PBE gives orthorhombic B2FeV2 (Pmc21) a V/N of 9.4 Å^3/atom.
CHGNet 0.3.0 (machine-learned potential) gives tetragonal Pb2SSe (P4/mmm) a V/N of 28.5 Å^3/atom.
PET-MAD-S 1.6 (machine-learned potential) predicts that TaV2Si3C6 (P3m1) has a V/N of 11.3 Å^3/atom.
PBE+U predicts that trigonal CdPb2S2Se (P3m1) has a V/N of 25.7 Å^3/atom.
LDA gives WAsI (P-6m2) a V/N of 20.4 Å^3/atom.
In experiments on unstrained SiO2 (P63/mmc), the volume is 15.23 Å³/atom (diffraction). MACE-MPA-0 (machine-learned potential) predicts that high tridymite (silica) (-3% [1-100] uniaxial strain) has a V/N of 17.1 Å^3/atom.
PBE+D3(BJ) predicts that hexagonal PbTe2Zn (P-6m2) (at 1 gigapascals) has a V/N of 34.3 Å^3/atom.
PBE predicts that tetragonal Ba2O6PbSn (P4/mmm) has a V/N of 15.5 Å^3/atom.
PBEsol gives Y2Sc5N7 (R-3m) a V/N of 12.1 Å^3/atom.
LDA gives tetragonal Pb2SSe2Sn2Te (P4/mmm) a V/N of 27.1 Å^3/atom.
Experiment gives unstrained CrO4Re (C2/m) a volume of 10.23 Å³/atom (diffraction). MACE-MPA-0 (machine-learned potential) gives orthorhombic CrO4Re (Immm) (+0.75% [001] uniaxial strain) a V/N of 10.9 Å^3/atom.
PET-MAD-S 1.6 (machine-learned potential) predicts that trigonal C5Si4Ta (P3m1) has a V/N of 11.1 Å^3/atom.
PBE predicts that GaSb2PAs2 (I-4m2) has a V/N of 28.5 Å^3/atom.
Experimentally, PVO4 (Cmcm) has a volume of 10.65 Å³/atom (diffraction). r²SCAN predicts that CrVO4-type PVO4 (Cmcm) (spins ferromagnetic) has a V/N of 10.8 Å^3/atom.
In experiments on ZrN (Fm-3m), the volume is 11.99 Å³/atom (diffraction). PBE predicts that rock-salt zirconium nitride has a V/N of 12.1 Å^3/atom.
CHGNet 0.3.0 (machine-learned potential) predicts that NiCu3 (R-3m) (-0.5% biaxial strain in the (0001) plane) has a V/N of 11.5 Å^3/atom.
PBE predicts that Sn2ZrTiO6 (P4mm) (at 4 GPa) has a V/N of 13.5 Å^3/atom.
PBEsol predicts that Cl6Cs2LuNa double perovskite has a V/N of 29.4 Å^3/atom.
EAM (force field) predicts that tetragonal Al5Cu (P4/mmm) has a V/N of 15.9 Å^3/atom.
PBE gives NiMoAl10 (P312) (-1% biaxial strain in the (0001) plane) a V/N of 15.2 Å^3/atom.
PET-OMAD-S (machine-learned potential) predicts that orthorhombic AlAsBrCu (I212121) has a V/N of 23.2 Å^3/atom.
PET-OMAD-S (machine-learned potential) predicts that tetragonal INPt2 (P-4m2) (remark: doubtful: it relaxed to a cell whose proportions differ from the given one's by over 8%) has a V/N of 18.2 Å^3/atom.
Experimentally, unstrained TiNiSi (Pnma) has a volume of 13.19 Å³/atom (diffraction). SevenNet-l3i5 (machine-learned potential) predicts that orthorhombic TiNiSi (Pnma) (-1% biaxial strain in the (010) plane) has a V/N of 13.1 Å^3/atom.
PBE+U gives InCr2Mn3O9 (P63cm) a V/N of 11.3 Å^3/atom.